DFT results

When GaAl2Bi3 (010) (space group Imm2, no. 44) (film 20.2 angstroms in thickness) is calculated with rev-vdW-DF2, the ionization energy is 4.39 eV.
We ran DFT-r2SCAN on In3Ga2As5 (11-20) (space group Cm, no. 8) (film 6.3 angstroms in thickness) and found that its ionization energy is 5.19 eV.
When a freestanding sheet of YBr3 (space group C2/m, no. 12) (layer count 1) is calculated with DFT (LDA), the ionization energy is 7.57 eV.
We ran r2SCAN+rVV10 on a freestanding sheet of MgSn5O6 (space group Cm, no. 8) (2 ML) (remark: doubtful) and found that its ionization energy is 5.11 eV.
We ran DFT-r2SCAN on MgCdAsCl (11-20) (space group P3m1, no. 156) (film 8.8 angstroms in thickness) (remark: doubtful: the cells may differ in a second way, such as a distortion that only some of them made, so their differences needn't come from the stated change) and found that its ionization energy is 5.58 eV.
When ZrO2 (100) (space group P4_2/nmc, no. 137) (film 5.4 angstroms in thickness) is calculated with PW91, the ionization energy is 4.62 eV.
We ran PBE+D3(BJ) on a freestanding sheet of AsPS3 (space group P2_1/c, no. 14) (layer count 1) and found that its ionization energy is 5.82 eV.
We ran DFT-r2SCAN on Si2N2O (010) (space group Cmc2_1, no. 36) (film 11.0 angstroms in thickness) and found that its ionization energy is 6.85 eV.
We ran DFT (LDA) on thortveitite-type Sc2Si2O7 (110) (film 10.3 angstroms in thickness) and found that its ionization energy is 7.50 eV.
We ran revPBE+D3(BJ) on a freestanding sheet of InSbTe3 (space group R3m, no. 160) (2 ML) (remark: doubtful) and found that its ionization energy is 5.01 eV.
When a sheet of BiSb3Se3Te3 (space group Cm) (2 layers) is calculated with LAK (remark: doubtful), the ionization energy is 4.52 eV.
We ran DFT-PBEsol on diamond cubic Si (001) (H-capped slab of thickness 4.1 Å) and found that its ionization energy is 5.58 eV.
When the (11-20) surface of InGaAsSb (space group R3m) (8.8 Å film) is calculated with DFT-r2SCAN, the ionization energy is 4.95 eV.
We ran DFT (LDA) on alpha-Sn (110) (space group Fd-3m, no. 227) (H-capped slab of thickness 4.7 Å) and found that its ionization energy is 5.11 eV.
We ran WC on Al2GeSiO7 (010) (space group Cm, no. 8) (film 7.8 angstroms in thickness) and found that its ionization energy is 7.35 eV.
When a freestanding sheet of 2H-SnS2 (space group P-3m1, no. 164) (2 ML) is calculated with PBEsol+D3(BJ), the ionization energy is 6.65 eV. Measurements on SnS2 (P-3m1) find an ionisation energy of 6.54 eV.
We ran DFT-r2SCAN on the point defect As_P⁰ (site 3 of 5) in a sheet of Ge5SiAsP5 (36-atom host supercell) (remark: doubtful) and found that its ionization energy is 5.92 eV.
When a freestanding sheet of gray As (space group R-3m, no. 166) (2 ML) is calculated with DFT-HSE06, the ionization energy is 4.48 eV.
We ran DFT-PBEsol on the (11-20) surface of TiSiC2 (space group R3m) (9.6 Å film) and found that its ionization energy is 4.28 eV.
When the (100) surface of InGaN2 (space group Pmn21) (10.2 Å film) is calculated with DFT-PBE, the ionization energy is 5.45 eV.
When the (010) surface of Ga2Al2P3As (space group Cm) (7.8 Å film) is calculated with RPBE, the ionization energy is 5.55 eV.
When BiPO4 (001) (space group Cmcm, no. 63) (film 10.8 angstroms in thickness) is calculated with DFT (LDA), the ionization energy is 7.51 eV.
We ran DFT-PBE on InGaSe3 (11-20) (space group R3c, no. 161) (film 3.4 angstroms in thickness) and found that its ionization energy is 5.98 eV.
When a freestanding sheet of Ge2SSe (space group Pm, no. 6) (2 ML) is calculated with DFT (LDA) (remark: doubtful), the ionization energy is 4.99 eV. In experiments on Ge2SSe (alloy, Pnma), the ionisation energy is 5.6 eV (XPS).
We ran DFT-PBEsol on a sheet of CdSbSe3 and found that its ionization energy is 5.70 eV.
We ran DFT (LDA) on a freestanding sheet of Ge2AsP (space group Cm, no. 8) (2 ML) (remark: doubtful) and found that its ionization energy is 4.94 eV.
When a freestanding sheet of 10H-PbI2 (layer count 1) is calculated with PBE+D3(BJ), the ionization energy is 6.33 eV.
We ran DFT-PBEsol on the (11-20) surface of Al3InAsSb3 (space group R3m) (17.3 Å film) and found that its ionization energy is 4.71 eV.
We ran DFT-PBE on TeSe (100) (space group C2, no. 5) (film 16.7 angstroms in thickness) and found that its ionization energy is 4.88 eV.
When SnO2 (0001) (space group P3_221, no. 154) (film 8.5 angstroms in thickness) is calculated with PBE+D3, the ionization energy is 7.41 eV. In experiments on SnO2 (P42/mnm), the ionisation energy is 8.6 eV.
When a (100)-oriented surface of stishovite (SiO2) (film 4.2 angstroms in thickness) is calculated with HSE06@PBE, the ionization energy is 10.24 eV. As measured, SiO2 (amorphous) has an ionisation energy of 9.4 eV.
When Pb3SeTe2 (110) (space group I4/mmm, no. 139) (film 12.7 angstroms in thickness) is calculated with PBE+rVV10L, the ionization energy is 4.55 eV.